Sc₃In₃AlGaN₈ (P2/m, #10) / HSE06 hybrid DFT / calculated bandgap energy: 2.52 eV
Ga₂Al₂N₃P (Cmm2, #35) / PET-MAD-S 1.6 (machine-learned potential) / lowest optical-branch frequency at the BZ center (negative for an imaginary mode): 158.1 cm^-1
ScPdP (F-43m) / r2SCAN meta-GGA / calculated bandgap energy: 0.67 eV
Cu₃Nb₂O₈ (P-1, #2) / rVV10 (remark: not the ground state; doubtful: it includes the strain energy of another functional's geometry) / E_form: -1.73 eV per atom
Y3AsTe2 (P-3m1), -0.75% biaxial strain in the (0001) plane / r2SCAN meta-GGA (remark: without LO-TO splitting) / ω_max(Γ): 210 cm^-1
WTiS₂Se₂ (P-6m2, #187) / GFN1-xTB (tight binding) / lowest optical-branch frequency at the BZ center (negative for an imaginary mode): 15.83 cm^-1
Cs₂KCo₃Se₆ (C2/m, #12), +2.4% biaxial strain in the (100) plane / DFT-LDA / calculated bandgap energy: 0.36 eV
K₃RbSnGeAs₄ (P1, #1) / HSE06 hybrid DFT / mass density: 3.439 g/cc / average nearest-neighbour interatomic distance: 2.876 Å / a-axis length: 6.812 Å / length of lattice vector b: 7.242 Å / length of lattice vector c: 8.391 Å / average distance between Ge and its 4 nearest neighbours: 2.472 Å
ZnV₂O₆ (C2, #5), -0.75% biaxial strain in the (100) plane / DFT (PBEsol) (remark: without LO-TO splitting) / ω_max(Γ): 978 cm^-1 [expt.: unstrained ZnV2O6 (C2/m): highest zone-centre phonon 914 cm⁻¹ (powder, Raman)]
CuGaC₄N₄ (P-43m, #215), -0.75% uniaxial strain along [111] / PET-OMat-S (machine-learned potential) / strain-induced change in total energy: 0.128 meV/atom / σ (uniaxial, tension positive): -0.228 GPa
CaCu4P2 (R-3m), +1% biaxial strain in the (0001) plane, other dimensions held / r2SCAN+D3(BJ)-ATM / DOS within ~0.2 eV of E_F: 0.174 states/eV per atom / strain-induced change in total energy: 2.696 meV/atom / mean in-plane stress σ_∥ (positive = tensile): 2.835 GPa
Pd2In3 (P-3m1), +2% uniaxial strain along [11-20] / HSE06 hybrid DFT (remark: doubtful: differences from other cells or methods may come from unequal k-meshes, smearings or other settings; without LO-TO splitting) / ω_max(Γ): 187 cm^-1
VSn₂S₃Se₃ (R3, #146), +2.4% biaxial strain in the (0001) plane / HSE06+D3(BJ) / DOS within ~0.2 eV of E_F: 0.225 states/eV per atom / strain-induced change in total energy: 11.64 meV/atom / mean in-plane stress σ_∥ (positive = tensile): 3.499 GPa
Ga₂Y₂BN₅ (Imm2, #44) / r2SCAN meta-GGA / cell volume per atom: 12.5 Å³ per atom
AlIn₂Se₂S₂ (C2/m, #12) / AM05 (remark: doubtful: it includes the strain energy of another functional's geometry) / E_form: -0.54 eV per atom
Ta₂O₅ (Pmmn, #59), -3% uniaxial strain along [010] / r2SCAN meta-GGA / a-axis length: 3.887 Å / length of lattice vector b: 12.61 Å / length of lattice vector c: 3.906 Å / mass density: 7.662 g/cc / average nearest-neighbour interatomic distance: 1.883 Å / shortest center-to-vertex distance in the O coordination polyhedron: 1.827 Å [expt.: unstrained Ta2O5 (phase not stated): density 8.02 g/cm³]